First-principles data

1. hexagonal NbRu3 [No. 194]: LDA computed bandgap energy 0.00 eV [expt.: NbRu3 (phase not stated): band gap = 0 eV (a metal, no gap)]
2. cubic Pd [No. 229]: PBEsol+DMFT computed bandgap energy 0.00 eV [expt.: Pd (Fm-3m): band gap = 0 eV (a metal, no gap)]
3. trigonal TiNbC [No. 156], superlattice, 3/3 stacking: HSE06 computed bandgap energy 0.00 eV
4. rhombohedral TiTaRuCo3 [No. 160]: r²SCAN computed bandgap energy 0.00 eV
5. Zn2In2As2SeS [Pm], 2 + 2 superlattice: GW (G0W0@HSE06) computed bandgap energy 1.13 eV
6. orthorhombic Hf2Al [No. 63]: PBEsol computed bandgap energy 0.00 eV
7. Cr2Fe4CoRu [P-4m2], 1 + 1 superlattice: PBEsol (remark: doubtful) computed bandgap energy 0.00 eV
8. tetragonal NbAs [No. 109]: HSE12 computed bandgap energy 0.00 eV [expt.: band gap = 0 eV (a metal, no gap)]
9. In4SbAs2P [Cm], 1 + 1 superlattice: PBEsol+D3 computed bandgap energy 0.00 eV
10. tetragonal ZrTiGe2O8 [No. 119], superlattice, 1/1 stacking: HSE06 computed bandgap energy 4.52 eV
11. cubic LiTaFeSn [No. 216]: DD-r2SCANH computed bandgap energy 1.35 eV
12. tetragonal Mn2CoRhZn4 [No. 123], superlattice, 1/1 stacking: HSE06 computed bandgap energy 0.00 eV